Computed values

FePtNi [P3m1, No. 156] was studied in GGA-PBEsol, where its volume equals 12.6 Å³ per atom.
Within PBE0, a neutral As-on-Sb antisite defect (site 1 of 4) in Ga2AlAsSb2 [Cm, No. 8] (periodic cell with 36 atoms) is found to have a computed largest spacing between adjacent energy levels near the Fermi level of 1.534 eV and a computed energy separation between the highest filled and lowest empty states of 1.534 eV.
SnSi2N4 [Pm, No. 6] was studied in PET-MAD-S 1.6 (machine-learned potential), where its ΔH_f equals -0.62 eV per atom.
A 2D sheet of PbO [Pmn2_1, No. 31] (layer count 1) was studied in r2SCAN+D3(BJ), where its EA equals 2.13 eV.
Mo2WGeSi5 [Cm, No. 8] was studied in GGA-PBEsol, where its DOS near E_F (about ±0.4 eV) equals 0.146 states/eV per atom and its alloy formation enthalpy from the Cm parent compounds W3GeSi5 and Mo3GeSi5 equals -3.993 meV/atom.
A 2D sheet of romarchite (SnO) (4 monolayers) was studied in LDA, where its computed lowest direct bandgap equals 1.660 eV. In the lab, bulk SnO (P4/nmm) shows a smallest direct gap of 2.27 eV.
The (0001) face of ilmenite-type MgSnO3 [R-3, No. 148] (thickness t = 9.4 Å) was studied in GGA-PBE (remark: doubtful: it includes the strain energy of another functional's geometry), where its E_surf equals 0.88 J/m².
A neutral Cu-site vacancy (4-fold site) in covellite CuS (periodic cell with 36 atoms) was studied in GGA-PBE, where its average outward movement of the atoms coordinating the defect site equals 0.042 Å and its largest atomic shift in the host crystal equals 0.129 Å.
The (110) face of PtCuAl4 [Cmme, No. 67] (thickness t = 8.9 Å) was studied in r²SCAN (remark: doubtful: it includes the strain energy of another functional's geometry), where its E_surf equals 1.20 J/m².
Within PET-MAD-S 1.6 (machine-learned potential), InAlTe3 [R-3, No. 148] is found to have a ΔH_f of -0.39 eV per atom.
rock-salt HfC [Fm-3m, No. 225] was studied in PW91, where its DOS near E_F (about ±0.2 eV) equals 0.141 states/eV per atom.
Si on the Ga site in In2GaAlN4 [I-4, No. 82] (sublattice concentration 1/4) was studied in PBEsol+D3(BJ), where its computed largest spacing between adjacent energy levels near the Fermi level equals 0.899 eV and its computed energy separation between the highest filled and lowest empty states equals 0.000 eV.
Within GGA-PBEsol, Ti substituting for W (next to 10 Si) in W3MoGeSi7 [Amm2] (1 in 6) (remark: doubtful: it includes the strain energy of another functional's geometry) is found to have a substitution energy E_sub of -0.56 eV.
Within PBE0@PBE, the (010) face of TaNbO5 [Cm, No. 8] (thickness t = 3.9 Å) is found to have an ionisation energy of 8.33 eV.
Within LDA, In substituting for Sn (site 2 of 2) in ZrSn2SSe5 [P3m1] (1 in 8) (remark: doubtful: it includes the strain energy of another functional's geometry) is found to have a substitution energy E_sub of 0.31 eV.
A sheet of GaSe [P-6m2] (3 layers) was studied in LDA, where its ionisation energy equals 5.52 eV. Experimentally, GaSe (P-6m2) has an ionisation energy of 5.4 eV (ultraviolet photoemission in ultrahigh vacuum).
The (001) face of orthorhombic CaBr2 (thickness t = 6.5 Å) was studied in GGA-PBEsol, where its E_surf equals 0.39 J/m².
Pb2ZrTiO6 [P4mm, No. 99] was studied in GGA-PBEsol, where its ΔH_f equals -2.49 eV per atom.
The (100) face of HfSiS [P4/nmm, No. 129] (thickness t = 8.8 Å) was studied in PET-OMat-S (machine-learned potential), where its E_surf equals 1.59 J/m².
Within HSE06@PBE, the (0001) face of corundum-type In2O3 (thickness t = 14.6 Å) is found to have a computed band gap E_g of 2.66 eV. When bulk In2O3 (corundum type, R-3c) is measured, the band gap is 3.0 eV (approximate).
Within GGA-PBE, a neutral C-site vacancy (next to 2 Hf and 3 Ta) in TaHfC2 [P-6m2, No. 187] (periodic cell with 32 atoms) is found to have a DOS near E_F (about ±0.4 eV) of 0.345 states/eV per atom.
Within r²SCAN, the (100) face of GeSi2C2Sn [I-4m2, No. 119] (thickness t = 5.2 Å) (remark: doubtful: the cells may differ in a second way, such as a distortion that only some of them made, so their differences needn't come from the stated change) is found to have a work function Φ of 5.08 eV.
Within vdW-DF2, In on the Pt site (6-fold site) in ZrPt2Se3Te3 [Cm, No. 8] (dopant: In, 25%) is found to have a DOS near E_F (about ±0.4 eV) of 0.358 states/eV per atom.
F on the S site (site 2 of 3) in TiSn3S4Se4 [Cm, No. 8] (sublattice concentration 1/8) was studied in PET-MAD-S 1.6 (machine-learned potential), where its substitution energy E_sub equals -2.83 eV.